DFT results

RaBa2Cl6 (P-62m) by r2SCAN0 => calculated smallest direct gap 6.93 eV, ρ 4.36 g/cm³, decomposition energy ΔE_d (compound minus competing phases) 19 meV per atom
Li2HgCr2O8 (C2/m) by r²SCAN => net spin moment 0.00 Bohr magnetons per atom
Y3Ni2Ge3Si (Fdd2) by r²SCAN => ΔH_f -0.82 eV per atom
LaFe4B4 (P42/n) by GGA-PBE => net spin moment 0.05 Bohr magnetons per atom
Cs2BaSrI6 (P21/c) by r2SCAN+rVV10 => ΔH_f -1.93 eV per atom
PbTcO4 (I41/a) by r²SCAN => ΔH_f -1.49 eV per atom
Cs2FeO2F (C2221) by GGA-PBE => ρ 4.08 g/cm³, decomposition energy ΔE_d (compound minus competing phases) 133 meV per atom, energy of cohesion 4.02 eV per atom
Cs6TeI2 (Fm-3m) by GGA-PBE => ΔH_f -0.85 eV per atom
CuCoF6 (C2/m) by r2SCAN+U => ΔH_f -1.90 eV per atom
Ba3InO4Cl (P-43m) by r2SCANh => mean atomic volume 22.5 A^3/atom
disilver telluride (P63/m) by GGA-PBE => mean atomic volume 52.9 A^3/atom; vs observed: Ag2Te (P21/c): volume 22.56 Å³/atom (297 K, diffraction)
YNi4Sn (F-43m) by r²SCAN => ΔH_f -0.33 eV per atom
beryllium dichloride (Ia-3d) by r²SCAN => ρ 1.71 g/cm³, decomposition energy ΔE_d (compound minus competing phases) 106 meV per atom, energy of cohesion 3.68 eV per atom; vs observed: BeCl2 (phase not stated): cohesive energy 1058.1 kJ/mol (298 K, enthalpy of atomisation at 298.15 K); BeCl2 (α' (metastable, orthorhombic body-centred, SiS2 type), Ibam): density 1.89 g/cm³ (X-ray)
ScSeBr (R3m) by HSE => calculated smallest direct gap 3.65 eV
NiFe2F7 (C2) by r2SCAN+U => site magnetic moment (max.) 4.02 μ_B, magnetic polarization J 0.69 T, energy gain of the FM state over the most stable alternative spin configuration -36 meV per magnetic atom
ZrReTc (R3m) by r²SCAN => calculated energy gap 0.00 eV
wurtz-stannite CZSiS by DD-r2SCANH with spin-orbit coupling => calculated energy gap 2.92 eV; vs observed: band gap 2.99 eV (wurtz-stannite, indirect, E perpendicular to c, extrapolated to 0 K)
Ba2YGaTe5 (Ima2) by HSE => calculated energy gap 1.82 eV; vs observed: Ba2YGaTe5 (Cmc21): band gap 1.08 eV (powder, diffuse reflectance)
NaI (Fm-3m) by HSE => calculated smallest direct gap 4.78 eV; vs observed: band gap 5.86 eV
Ti2AsTe2 (P-3m1) by r2SCAN+rVV10 => ΔH_f -0.93 eV per atom
SrPtSb (P63/mmc) by r²SCAN => net spin moment 0.00 Bohr magnetons per atom
B2 RhAl (Pm-3m) by the RPA on formation and cohesion (on PBEsol's orbitals) => formation energy from exact exchange plus RPA correlation (EXX+RPA) -1.10 eV per atom, RPA atomization energy per atom 5.41 eV per atom; vs observed: formation enthalpy -212.7 kJ/mol (powder, direct synthesis calorimetry)
NiPS (C2/c) by r²SCAN => ρ 4.13 g/cm³, decomposition energy ΔE_d (compound minus competing phases) -3 meV per atom, energy of cohesion 4.12 eV per atom
KNb2Se4 (Pnnm) by r2SCAN+rVV10 (remark: the magnetic order is undecided) => net spin moment 0.00 Bohr magnetons per atom
ZrCo4P2 (P42/mnm) by GGA-PBEsol => ΔH_f -0.86 eV per atom
Cd2UO5 (C2/c) by r²SCAN => B_0 113 GPa
Li3YScSi3 (P4/nmm) by GGA-PBE => ΔH_f -0.50 eV per atom
Cs2TiS5 (P21) by r2SCAN+rVV10 => ΔH_f -1.17 eV per atom
NaSmTe2 (Fd-3m) by GGA-PBE => mean atomic volume 33.0 A^3/atom
cesium aluminum bromide (Pnma) by r2SCAN+rVV10 => calculated energy gap 5.04 eV
NaRu2As2 (I4/mmm) by r2SCAN+rVV10 => calculated energy gap 0.00 eV
orthorhombic perovskite rubidium niobate by GGA-PBE => ρ 5.18 g/cm³, decomposition energy ΔE_d (compound minus competing phases) 63 meV per atom, energy of cohesion 5.87 eV per atom